According to r²SCAN, CaNb2CN2 [P63/mmc, No. 194] has a G of 150 GPa and a modulus of elasticity of 366 GPa.
At the r2SCAN+U level, Cs3NiO3 (cesium nickel oxide) [P21/c, No. 14] (temperature: 300) shows a relative weight of four-phonon processes in the scattering of heat-conducting phonons at room temperature (r2SCAN+U Boltzmann transport) of 17.0 % and a MFP above which phonons contribute half of κL at room temperature from the Boltzmann transport equation with r²SCAN+U of 4.0 nm.
According to r2SCAN+rVV10, LiPbAt3 [P3m1, No. 156] has a magnetization M of 0.00 μB/atom.
According to Meep, on r2SCAN with the gap of HSE06, Li2In3AlGe2Sb2 [C2, No. 5] has a wire-grid polarizer extinction ratio at 365 nm of 52.4 dB and a wire-grid transmittance T at λ = 365 nm of 57 %.
As measured, TaC (Fm-3m) has a volume of 11.04 Å³/atom (diffraction). At the PBEsol level, TaC (tantalum carbide) [P63/mmc, No. 194] shows a volume of 10.9 Å³/atom.
According to r²SCAN, Li5Ti4Nb5SiO25 [P1, No. 1] has a volume of 11.8 Å³/atom.
At the r2SCAN+U level, LiMnAlF6 (lithium manganese aluminum fluoride) [P321, No. 150] shows a bulk modulus B0 of 79 GPa.
According to HSE06+D3, the K-Zn-Bi compound K4ZnBi2 [R-3m, No. 166] has a theoretical minimum direct band gap of 1.13 eV, a crystallographic density Dx of 3.65 g/cm³ and a decomposition energy ΔEd (compound minus competing phases) of 45 meV atom⁻¹.
According to r2SCAN+U, trilayer nickelate La4Ni3O8 has a largest atomic magnetic moment of 1.39 μ_B, a magnetisation μ0M of 0.00 T and a magnetic energy difference ΔE = E_other − EFM (lowest-energy other order) of -64 meV per magnetic atom.
At the r2SCAN+rVV10 level, the (100) surface of ZrTa3S8 (zirconium tantalum sulfide) [Pmma, No. 51] shows a surface energy γ of 0.18 J/m^2.
At the r2SCAN+rVV10 level, Tl4Ge8S3 [P-3m1, No. 164] shows a volume of 25.9 Å³/atom.
According to r²SCAN, Li2Ni6IrH9 (lithium nickel iridium hydride) [P-31m, No. 162] has a volume of 6.6 Å³/atom.
At the HSE06 with spin-orbit coupling where it matters, at 300 K level, ZnSiAs2 [I212121, No. 24] (carriers: holes) shows a density of states effective mass of holes calculated with the HSE06 hybrid functional of 0.38 m₀.
According to strained cells' stresses (r2SCAN), GaAlN2 [Pmc21] (temperature: 300, bands: hse06, carriers: holes, doping: 19) has a longitudinal (P-wave) modulus fed into AMSET of 367 GPa.
At the HSEsol, of the electrons alone, at long wavelengths level, CaLa2Se4 (calcium lanthanum selenide) [I-42d, No. 122] shows an optical anisotropy Δn of 0.015 and an optical index n of 2.758.
At the r2SCAN+rVV10 level, Ca3SiO4Br2 [P-1] shows a volume of 17.8 Å³/atom.
According to r²SCAN, AgZn2AlTe4 [I-42m] has a magnetization M of 0.00 μB/atom.
At the r²SCAN level, Pb4Hf3TiO12 (lead hafnium titanium oxide) [Pc, No. 7] shows a formation energy of -2.70 eV per atom.
At the HSE06 level, Sr3SnI2 (strontium tin iodide) [C2/c, No. 15] shows a theoretical E_gap of 0.71 eV.
At the Meep, on r2SCAN level, Sc3Os3Ge2B [P-6, No. 174] shows a wire-grid polarizer extinction ratio at 365 nm of 48.3 dB and a wire-grid transmittance T at λ = 365 nm of 60 %.
At the r²SCAN level, the (101) surface of ZnZr2WO8 [P-1] shows a surface energy γ of 0.90 J/m^2.
At the r²SCAN level, Tc7C (technetium carbide) [R-3, No. 148] shows a volume of 13.2 Å³/atom.
According to r²SCAN, NaCl-type ZrAs has a G of 68 GPa and a modulus of elasticity of 173 GPa.
At the AMSET (on HSE06's bands) level, Cd4SnGe2SiAs8 [P-4, No. 81] (wavelength: 850, thickness: 800, diameter: 10, bias: 2.8, gap: HSE06, bands: hse06) shows a photodiode electron mobility μn of 5555.0 cm²/Vs and a μh (photodiode) of 487.0 cm²/Vs.
At the r2SCANh level, Li8TcO6 [R-3] shows a theoretical E_gap of 3.25 eV.
When the (100) surface of Cu (Fm-3m) is measured, the surface energy is 1.7 J/m² (single crystal, (100) face, 300 K). According to r²SCAN, a Cu(100) slab has a surface energy γ of 1.76 J/m^2.
According to r²SCAN, Na2TlW2Mo2O12 [P42/nnm, No. 134] has a polarization contrast in reflectance at 555 nm of 0 points.
According to Meep, on r2SCAN with the gap of HSE06, MgGaON [Pca21, No. 29] has a wire-grid polarizer extinction ratio at 193 nm of 10.1 dB and a wire-grid transmittance T at λ = 193 nm of 54 %.
At the r2SCAN+rVV10 level, the (20-21) surface of TlSr6Ag3Te14 [P63/mcm] (remark: may be polar) shows a surface energy γ of 0.53 J/m^2.
At the r2SCAN+rVV10 level, LiZr2RhIrCuSn2 [R3m, No. 160] (temperature: 300) shows a maximum directional lattice thermal conductivity at room temperature from the Boltzmann transport equation with r2SCAN of 1.29 W/mK, an isotope-pure κph at room temperature, averaged over directions (BTE, r2SCAN) of 1.28 W/mK, a relative weight of four-phonon processes in the scattering of heat-conducting phonons at room temperature (r2SCAN Boltzmann transport) of 26.0 %, a phonon MFP at 50% of cumulative κL at room temperature from the Boltzmann transport equation with r2SCAN of 8.8 nm, an a-axis lattice thermal conductivity at room temperature (r2SCAN, phonon BTE) of 1.29 W/mK and a phonon thermal conductivity along b at room temperature from r²SCAN Boltzmann transport calculations of 1.29 W/mK.
According to HSE06, CuGaAlF7 [Cc] has a theoretical minimum direct band gap of 3.40 eV and a theoretical band gap including spin-orbit coupling of 3.37 eV.
According to r²SCAN, Cu3NiPd2O6 (copper nickel palladium oxide) [Pmna, No. 53] has a largest atomic magnetic moment of 0.58 μ_B, a magnetisation μ0M of 0.00 T and a magnetic energy difference ΔE = E_other − EFM (lowest-energy other order) of -43.3 meV per magnetic atom.